Simulation summary

1. Pb2SeTe (P4/mmm): r²SCAN (remark: without LO-TO splitting) top optical phonon 78 cm⁻¹
2. α-quartz O₂Si: non-SCC DFTB (tight binding) (remark: without LO-TO splitting) top optical phonon 1178 cm⁻¹ [experimental value: highest zone-centre phonon = 1157 cm⁻¹ (1.5 K, infrared reflectivity fit)]
3. CdHgSe₄Sn (I-4): GGA-PBE (remark: without LO-TO splitting) top optical phonon 218 cm⁻¹
4. Ge3Si (C2/m), +1.6% biaxial strain in the (100) plane: rev-vdW-DF2 (remark: without LO-TO splitting) top optical phonon 417 cm⁻¹